Calculated properties

otavite (CdCO3) [R-3c] | DFT (PBE) | mean atomic volume 12.1 Å³/atom; vs observed: volume 11.39 Å³/atom (diffraction)